* VTiB2 (P4/mmm), on the lattice of TiVC2: GGA-PBEsol bulk resistivity at room temperature 5 μΩ cm
* Ag3Pt (Pmmm): GGA-PBEsol bulk resistivity at room temperature 4 μΩ cm
* Al2RhRu (P4/mmm): GGA-PBEsol bulk resistivity at room temperature 5 μΩ cm
* CsCl-type ruthenium monoaluminide: r²SCAN bulk resistivity at room temperature 7 μΩ cm [experiment: resistivity 14.3 μΩ cm (polycrystal, 300 K, van der Pauw)]
* W2TaCN2 (P-6m2), on the lattice of TaNb2CN2: GGA-PBEsol bulk resistivity at room temperature 21 μΩ cm
* molybdenum monophosphide (P-6m2): GGA-PBEsol bulk resistivity at room temperature 10 μΩ cm
* B2 AgMg: GGA-PBEsol bulk resistivity at room temperature 4 μΩ cm [experiment: resistivity 4.873 μΩ cm]
* AlZrHfN3 (I4mm): GGA-PBEsol bulk resistivity at room temperature 18 μΩ cm